{"formula": "8H-zinc sulfide", "case": "ε_biax = +2.4% in the (11-20) plane", "xc": "DFT-HSE06", "strain along the (11-20) plane normal [%]": -1.671}
{"formula": "CrAu4", "sg": "I4/m", "case": "uud state", "xc": "OFR2", "average DOS within approximately ±0.4 eV of the Fermi level [states/eV per atom]": 0.445, "spin polarization near the Fermi level [%]": 9.49, "highest spin magnetic moment among all atomic sites [μ_B]": 3.672, "E − E(FM start) [meV per Cr atom]": -26.65, "lab value": "CrAu4 (Au4X structure, I4/m): ordered moment 3.2 μB (for Cr, literature magnetic measurement)"}
{"formula": "ZrCo4Cu", "sg": "F-43m", "case": "spin arrangement: tetrahedral", "xc": "DFT-r2SCAN", "average DOS within approximately ±0.2 eV of the Fermi level [states/eV per atom]": 1.142, "highest spin magnetic moment among all atomic sites [μ_B]": 1.043}
{"formula": "Zr6VSb2", "sg": "P-62m", "xc": "DFT-r2SCAN", "bulk modulus [GPa]": 111}
{"formula": "K2BiSbO4", "sg": "C2", "xc": "DFT-PBEsol", "low-frequency dielectric constant": 12.0}
{"formula": "Cu4NiSn", "sg": "C2", "case": "at the lattice parameters of Cu4AuSn", "xc": "TM", "average DOS within approximately ±0.2 eV of the Fermi level [states/eV per atom]": 0.434}
{"formula": "PtTl2F6", "sg": "P-3m1", "case": "[1-100] axis strained uniaxially by -3%", "xc": "r2SCANh", "strong-absorption edge at α = 10 × 10⁴ cm⁻¹ [eV]": 3.714, "reflectance at 589 nm [%]": 10.33, "n(589 nm)": 1.947, "extinction coefficient k at 589 nm": 0.000, "n(193 nm)": 2.556, "extinction coefficient k at 193 nm": 0.313}
{"formula": "Mg2Sc2Ti", "sg": "I4/mmm", "xc": "DFT-PBEsol", "lowest q = 0 optical phonon frequency ν_opt (minus sign if imaginary) [cm⁻¹]": 131.5}
{"formula": "Cr7Ni", "sg": "Im-3m", "xc": "DFT-PBEsol", "remark": "doubtful", "average DOS within approximately ±0.2 eV of the Fermi level [states/eV per atom]": 0.877, "spin polarization near the Fermi level [%]": 0.38, "Hill-averaged shear modulus G_H [GPa]": 122.1, "Hill Young's modulus E_H [GPa]": 309.8, "single-crystal elastic constant C11 [GPa]": 381.6, "single-crystal elastic constant C12 [GPa]": 143.4}
{"formula": "C10H8N2", "sg": "P21/c", "case": "pressurized to 3 GPa", "xc": "r2SCAN+rVV10", "volume per atom [A^3/atom]": 8.6, "lab value": "C10H8N2 (P21/c) at ambient pressure: volume 10.67 Å³/atom (100 K, diffraction)"}
{"formula": "Nb8Ni3Au", "sg": "C2/m", "xc": "MS-PBEl", "average DOS within approximately ±0.4 eV of the Fermi level [states/eV per atom]": 0.786}
{"formula": "MnV2B4", "sg": "Immm", "case": "at the lattice parameters of MnFe2B4", "xc": "r2SCAN+rVV10", "average DOS within approximately ±0.2 eV of the Fermi level [states/eV per atom]": 0.325, "spin polarization near the Fermi level [%]": 3.84, "highest spin magnetic moment among all atomic sites [μ_B]": 1.952, "μ_orb of the most magnetic element [μ_B]": -0.008}
{"formula": "Nb3Co", "sg": "P4/mmm", "xc": "DFT-r2SCAN", "average DOS within approximately ±0.2 eV of the Fermi level [states/eV per atom]": 0.708, "average band velocity magnitude at E_F [10⁵ m/s]": 4.973, "spin polarization near the Fermi level [%]": 24.05, "highest spin magnetic moment among all atomic sites [μ_B]": 1.569}
{"formula": "B2 nitinol", "sg": "Pm-3m", "xc": "DFT-PBEsol", "computed electronic band gap [eV]": 0.00, "lab value": "band gap 0 eV (austenite, metallic, no gap)"}
{"formula": "KAu2P", "sg": "I-42d", "case": "+1.5% (001) biaxial strain, out-of-plane dimension fixed", "xc": "DFT-r2SCAN", "nearest-neighbor distance averaged over all atoms [angstrom]": 2.680, "longest K–neighbour distance in the first coordination sphere [angstrom]": 4.158}
{"formula": "Mg2Cu2Si3", "sg": "C2/m", "xc": "BLYP", "average DOS within approximately ±0.2 eV of the Fermi level [states/eV per atom]": 0.281}
{"formula": "silver copper sulfide", "sg": "Cmcm", "xc": "DFT-PBEsol", "remark": "without LO-TO splitting", "maximum zone-center phonon frequency (no LO-TO splitting) [cm⁻¹]": 312}
{"formula": "tantalum tetrachloride", "sg": "C2/m", "xc": "DFT-HSE06", "computed electronic band gap [eV]": 2.12}
{"formula": "C2H6Cl5TaS", "sg": "Cmc21", "xc": "rVV10", "lowest q = 0 optical phonon frequency ν_opt (minus sign if imaginary) [cm⁻¹]": 13.73}
{"formula": "HfMnCoSn", "sg": "F-43m", "case": "on the lattice of TiMnCoSn", "xc": "r2SCAN+rVV10", "remark": "doubtful: the run may have ended in a false, metastable or unconverged electronic or spin state", "average DOS within approximately ±0.2 eV of the Fermi level [states/eV per atom]": 1.442, "average band velocity magnitude at E_F [10⁵ m/s]": 1.797, "spin polarization near the Fermi level [%]": -65.27, "highest spin magnetic moment among all atomic sites [μ_B]": 2.698}
{"formula": "CuNbO3", "sg": "P21/c", "case": "ε_biax = -1% in the (001) plane", "xc": "MACE-MPA-0+D3(BJ) (machine-learned potential)", "elastic strain energy [meV/atom]": 1.646, "average of the two in-plane principal stresses (tension taken as positive) [GPa]": -2.321}
{"formula": "La4ZnCd2HgSi4", "sg": "C2", "case": "pressurized to 4.5 GPa", "xc": "DFT-r2SCAN", "longest Si–neighbour distance in the first coordination sphere [angstrom]": 2.545, "relative volume change [%]": -5.148}
{"formula": "Cs3RbOBr2", "sg": "Immm", "xc": "DFT-HSE06", "E_form [eV atom⁻¹]": -1.53}
{"formula": "Pd2NiSi4", "sg": "C2/m", "case": "uniaxial [100] strain of +1.6%, laterally clamped", "xc": "DFT-r2SCAN", "average DOS within approximately ±0.2 eV of the Fermi level [states/eV per atom]": 0.327, "elastic strain energy [meV/atom]": 2.309, "uniaxial stress (+ tensile, − compressive) [GPa]": 3.132}
{"formula": "VHf3S4Te4", "sg": "P3m1", "case": "+3.6% shear strain between [11-20] and [0001]", "xc": "DFT-HSE06", "net magnetic moment μ [μB per atom]": 0.14}
{"formula": "SrBiFeSnO6", "sg": "R3", "xc": "DFT-r2SCAN", "remark": "not the ground state; doubtful", "hole eff. mass (directional harmonic avg.) [m_e]": 1.267}
{"formula": "Co3CuAl2", "sg": "Cm", "xc": "PBEsol+DMFT", "computed electronic band gap [eV]": 0.00}
{"formula": "Pb3Zn2Te5", "sg": "Cm", "xc": "PET-OMat-S (machine-learned potential)", "remark": "doubtful: it relaxed to a cell whose proportions differ from the given one's by over 8%", "volume per atom [A^3/atom]": 35.9}
{"formula": "Ca4PSe2Cl", "sg": "I4/mmm", "xc": "DFT-r2SCAN", "bulk modulus [GPa]": 47}
{"formula": "ZrCuAl", "sg": "Imma", "xc": "v2-sregTM", "average DOS within approximately ±0.2 eV of the Fermi level [states/eV per atom]": 1.178}
{"formula": "TiNi5", "sg": "Cmmm", "case": "ε_biax = -0.75% in the (001) plane", "xc": "DFT-HSE06", "average DOS within approximately ±0.2 eV of the Fermi level [states/eV per atom]": 0.451, "elastic strain energy [meV/atom]": 1.102, "average of the two in-plane principal stresses (tension taken as positive) [GPa]": -2.093}
{"formula": "FeGa", "sg": "Pm-3m", "xc": "DFT-PBEsol", "volume per atom [A^3/atom]": 11.8, "lab value": "FeGa (R-3m): volume 13.33 Å³/atom (diffraction)"}